[PBEsol] ordered Mg0.5Zn0.5O (space group P-6m2), -1.5% biaxial strain parallel to (10-10): lowest optical phonon at the zone centre (negative if imaginary) = 197.0 cm⁻¹, mean electronic relative permittivity = 3.892, long-wavelength refractive index (mean over directions) = 1.973
[HSE06@PBE] SnSiO4 (space group Cmmm): calculated band gap = 3.73 eV
[PBE0] SnO2 (space group P3221), constrained to the TiO2 lattice: calculated band gap = 4.37 eV [measured: unstrained SnO2 (phase not stated): band gap = 3.6 eV (bulk, approximate)]
[PBE] SnC3O8 (space group Cmmm) (remark: doubtful: it includes the strain energy of another functional's geometry): energy of formation = 0.22 eV per atom
[PBEsol] PNbS4 (space group I-4), +1% biaxial strain parallel to (001): strain normal to the (001) plane = -1.053 %
[PBE] Co4HfZrSi4 (space group C2/m), +1.5% biaxial strain parallel to (100): volume = 13.7 Å³ per atom
[EAM (force field)] B11 TiCu, +1.5% biaxial strain parallel to (110): volume = 15.1 Å³ per atom [measured: unstrained TiCu (P4/nmm): volume = 14.22 Å³/atom (diffraction)]
[PBEsol] LuScO3 (space group R3m), under uniaxial strain of +3% in the [0001] direction, other dimensions fixed: energy relative to the unstrained cell = 7.336 meV/atom, uniaxial stress, positive in tension = 6.359 GPa
[PBE] Si2CGe (space group R3m): calculated band gap = 0.00 eV
[WC] MnMoP2 (space group P-3m1): calculated band gap = 0.00 eV
[GLLB-SC] Ga2AlN3 (space group P-3m1), at 8 gigapascals: mean electron mass = 0.32 electron masses
[SCAN] Fe6PtNi (space group P4/mmm), ε_[110] = +0.75%, uniaxial: net moment = 2.28 μB per atom
[GW (G0W0 from PBE)] LiBiSeTe (space group Pmn21): calculated band gap = 1.07 eV
[r²SCAN+rVV10] Sr2ScTaO6 (space group P4/mmm) (remark: doubtful: it includes the strain energy of another functional's geometry): energy of formation = -3.52 eV per atom
[GFN1-xTB (tight binding)] zinc-blende Si0.5Ge0.5, -1.2% biaxial strain parallel to (110): lowest optical phonon at the zone centre (negative if imaginary) = 336.6 cm⁻¹
[PBEsol] CsN2 (space group I4/mmm), constrained to the CsO2 lattice: mean distance to the nearest neighbour = 1.775 Å, mean distance from the N site to its first shell of neighbours = 1.168 Å
[r2SCAN] Ag3Sn (space group I4/mmm): lowest optical phonon at the zone centre (negative if imaginary) = 81.43 cm⁻¹
[rev-vdW-DF2] GeSi3C3Sn (space group P3m1): density of states within about 0.4 eV of the Fermi level = 0.150 states/eV per atom
[PBE] TaRuCoAl (space group P4mm): density of states within about 0.2 eV of the Fermi level = 0.560 states/eV per atom, mean Fermi velocity = 2.931 10⁵ m/s
[r2SCAN] Sc3AlN4 (space group P-43m), +1.5% uniaxial strain along [110], other dimensions held: lowest optical phonon at the zone centre (negative if imaginary) = 228.3 cm⁻¹
[MACE-MPA-0 (machine-learned potential)] PtCu5 (space group P-3m1): volume = 12.9 Å³ per atom
[PBE] TlReS4 (space group I41/amd), at 3 GPa: change in volume = -13.15 %
[SevenNet-0 (machine-learned potential)] Zn4SnSiO8 (space group C2/m): shear modulus (Hill average) = 55.88 GPa, Young's modulus (Hill average) = 149.8 GPa, Poisson's ratio (Hill average) = 0.340, longitudinal speed of sound in a polycrystal = 6.364 km/s, transverse speed of sound in a polycrystal = 3.131 km/s, elastic Debye temperature = 468.4 K
[r²SCAN+D3(BJ)] SnSTe (space group R3m), constrained to the ReSTe lattice: mean distance to the nearest neighbour = 2.717 Å, mean distance from the Sn site to its 3 nearest neighbours = 2.514 Å
[PBE] ordered In1.5Ga0.5O3 (space group R3), +2.4% (0001) biaxial strain, out-of-plane dimension fixed (remark: doubtful): energy relative to the unstrained cell = 17.35 meV/atom
[r2SCAN] VMo2NbO8 (space group Pmmm) (remark: doubtful): density of states within about 0.4 eV of the Fermi level = 0.590 states/eV per atom
[r2SCAN] BaPbZr2O6 (space group Pmm2), +1% biaxial strain in the (001) plane: longest distance from Ba to its first shell of neighbours = 3.134 Å, strain normal to the (001) plane = -0.717 %
[PBEsol] LaSi2NbO8 (space group I-4m2) (remark: doubtful): hole mass (harmonic mean over directions) = 1.256 m_e
[PBEsol] ScYGaN3 (space group Cm), constrained to the ScInGaN3 lattice: mean distance to the nearest neighbour = 2.009 Å, mean distance from the Y site to its 4 nearest neighbours = 2.170 Å
[PBE] NiCuAl2 (space group P4/mmm), ε_[001] = +2%, uniaxial: calculated band gap = 0.00 eV
[r2SCAN] Ruddlesden-Popper Sr2TiO4 (space group I4/mmm), under uniaxial strain of +2% in the [100] direction, other dimensions fixed: energy relative to the unstrained cell = 3.900 meV/atom, uniaxial stress, positive in tension = 4.772 GPa
[PET-MAD-S 1.6 (machine-learned potential)] AlBP2 (space group P3m1): shear modulus (Hill average) = 71.24 GPa, Young's modulus (Hill average) = 171.5 GPa, elastic constant C11 = 180.7 GPa, elastic constant C12 = 38.48 GPa, elastic constant C13 = 40.98 GPa, elastic constant C33 = 283.0 GPa